DFT results

r2SCAN meta-GGA predicts that NaCoH4 (Imma) (remark: the crystal is unstable) has an average H2 desorption energy for complete release of 0.11 eV per molecule.
r2SCAN+U gives W2O5 (Pmma, no. 51) (remark: the magnetic order is undecided) a net magnetic moment μ of 0.3 μB/atom.
r2SCAN meta-GGA gives Cr2Mn2Ir3Pt (Pmm2, no. 25) a maximum local magnetic moment of 3.75 μB, a saturation magnetization of 0.00 T and an absolute spin polarisation at the Fermi level of 0.00 %.
r2SCAN+U gives Na4MnO4 (P-1, no. 2) a shear modulus of elasticity of 29 GPa and an elastic modulus of 74 GPa.
DFT (PBEsol) gives CrMn3Ga2 (P4mm, no. 99) a net magnetic moment μ of 0.0 μB/atom.
r2SCAN+rVV10 gives RuV2O7 (Cmmm) a formation energy per atom of -2.1 eV/atom.
r2SCAN meta-GGA predicts that fluorite-type LaH2 has a shear modulus of elasticity of 37 GPa and an elastic modulus of 93 GPa.
r2SCAN meta-GGA gives Fe3Ir8Ge (P-62m, no. 189) a density of 17.82 g/cm^3, a decomposition energy (negative if stable) of 174 meV/atom, an atomization energy per atom of 6.23 eV/atom and a total density of states (TDOS) at EF of 0.94 per eV per atom.
r2SCAN meta-GGA gives K5BaNb6O18(130) surface (Immm, no. 71) a surface energy per unit area of 1.0 J m⁻².
r2SCAN+rVV10 gives Ta3Ir3Bi2 (P4/nmm, no. 129) a formation energy per atom of -0.4 eV/atom.
r2SCAN, quasi-harmonic to first order predicts that TaNb3Be4B4 (P-6m2, no. 187) has a mean linear thermal expansion coefficient at 300 K from r2SCAN of 5.3 ×10⁻⁶ K⁻¹, a linear thermal expansivity α averaged from 300 K to 1000 K using the r2SCAN meta-GGA of 7.0 ×10⁻⁶ K⁻¹, a Grüneisen γ (300 K, r²SCAN) of 1.40, an isochoric temperature derivative of pressure at 300 K from r2SCAN of 3.72 MPa/K, an αa (300 K, r2SCAN) of 4.9 ×10⁻⁶ K⁻¹ and a linear thermal expansion coefficient along the b axis at 300 K (r2SCAN) of 4.9 ×10⁻⁶ K⁻¹.
r2SCAN+rVV10 predicts that Sn3NbTe5 (I-4, no. 82) (remark: the magnetic order is undecided) has a maximum local magnetic moment of 0.19 μB, a saturation magnetization of 0.00 T, an absolute spin polarisation at the Fermi level of 0.00 % and a magnetic energy difference ΔE = E_other − EFM (lowest-energy other order) of -1 meV per magnetic atom.
r2SCAN meta-GGA predicts that RuTaO4 (I4_1md, no. 109) (remark: the magnetic order is undecided) has a net magnetic moment μ of 0.2 μB/atom.
r2SCAN+rVV10 predicts that klockmannite CuSe (P6_3/mmc, no. 194) (spin-unpolarized) has a formation energy per atom of -0.2 eV/atom. Experiment gives CuSe (P63/mmc) a formation enthalpy of -39.5 kJ/mol (298 K).
HSEsol gives YThAu2AlSn (P-4m2) a net magnetic moment μ of 0.0 μB/atom.
r2SCAN+DMFT at 600 K predicts that MnFe4N5 (I-4m2, no. 119) has a proportion of states on the magnetic ions at the poorer edge of the DMFT band gap, defined as 0 if the gap is absent or set by a broad band of 0.00 %.
r2SCAN+U predicts that CrVO4-type VPO4 (Cmcm, no. 63) has a calculated band-gap energy of 1.5 eV.
r2SCAN meta-GGA gives half-Heusler MnNiSb (F-43m) a maximum local magnetic moment of 3.88 μB, a saturation magnetization of 0.93 T, an absolute spin polarisation at the Fermi level of 56 % and a magnetic energy difference ΔE = E_other − EFM (lowest-energy other order) of 162 meV per magnetic atom. When MnNiSb (F-43m) is measured, the ordered moment is 3.85 μB (for Mn, XMCD sum rules) and the saturation magnetisation is 0.84 T (cubic, 298 K).
r2SCAN+rVV10 gives Ba2MoN2 (P63/m) (remark: the magnetic order is undecided) a maximum local magnetic moment of 0.02 μB, a saturation magnetization of 0.02 T and an absolute spin polarisation at the Fermi level of 60 %.
HSE06 hybrid DFT gives Ba4Sr2Sn3Tc3O18 (P4/mmm, no. 123) a calculated Eg (direct) of 1.67 eV, a density of 6.93 g/cm^3 and a decomposition energy (negative if stable) of 18 meV/atom.
r2SCAN+DMFT at 600 K predicts that bixbyite Ti2O3 (Ia-3) (double counting: following, bands: r2scan, kelvin: 600) has a proportion of states on the magnetic ions at the poorer edge of the DMFT band gap, defined as 0 if the gap is absent or set by a broad band of 92 %.
r2SCAN+U gives MnO (P2_1/c, no. 14) a net magnetic moment μ of 0.0 μB/atom.
r2SCAN+rVV10 gives Rh2RuTe6 (P2/m, no. 10) a density of 8.43 g/cm^3, a decomposition energy (negative if stable) of 9 meV/atom, an atomization energy per atom of 4.16 eV/atom and a total density of states (TDOS) at EF of 0.28 per eV per atom.
r2SCAN+rVV10 predicts that Al3CO2 (P3, no. 143) has a decomposition energy (negative if stable) of 122 meV/atom.
r2SCAN+U gives CdMn4O5 (I-4, no. 82) a density of 4.95 g/cm^3 and a decomposition energy (negative if stable) of 32 meV/atom.
r2SCAN+U gives Y2VMoO6 (P21/c) a formation energy per atom of -3.1 eV/atom.
r2SCAN+rVV10 gives Bi3S5 (P-1, no. 2) a net magnetic moment μ of 0.0 μB/atom.
a learned potential, on a structure that the potential relaxed and DFT didn't predicts that Y13Co18H24 (P4/mmm) has a V_MLIP (MLIP-relaxed geometry, not DFT-relaxed) of 11.60 Å³/atom, an E_f (MLIP energy and geometry, not DFT-relaxed) of -0.478 eV/atom and a ML-potential decomposition energy (negative if stable, structure relaxed by the potential and not by DFT) of 50 meV/atom.
r2SCAN meta-GGA gives Ta4Nb2O15 (C2/m, no. 12) a calculated band-gap energy of 2.7 eV.
r2SCAN meta-GGA gives MgMn22B6 (Fm-3m, no. 225) a formation energy per atom of -0.1 eV/atom.
r2SCAN meta-GGA predicts that the (11-1) surface of Nd2ZrVO6 (P21/c) (remark: may be polar) has a surface energy per unit area of 1.5 J m⁻².
PBEsol+DMFT at 600 K with a fixed double counting, paramagnetic predicts that Ti5Ga3O (P6_3/mcm, no. 193) has a paramagnetic DMFT band gap of 0.0 eV, a mass enhancement m*/m from DFT+DMFT of 1.26, a coefficient of the T-linear electronic heat capacity per formula unit in DMFT of 17.7 mJ/(mol K²), a DMFT instantaneous local magnetic moment of 1.65 μB and a long-time local moment from DMFT of 0.20 μB.